CsYZnSe₃ [#63]; DFT-PBEsol; formation enthalpy: -1.4 eV atom⁻¹
spinel ZnCr₂O₄; BEEF-vdW; formation enthalpy: -1.9 eV atom⁻¹; vs experiment: formation enthalpy -1548.1 kJ/mol (298 K)
Bi₂WO₆ [#29]; BEEF-vdW; formation enthalpy: -1.7 eV atom⁻¹; vs experiment: formation enthalpy -1441 kJ/mol (oxide-melt solution calorimetry)
ReSi [#198]; DFT-PBE; formation enthalpy: -0.3 eV atom⁻¹; vs experiment: formation enthalpy -10.2 kcal/mol (cubic)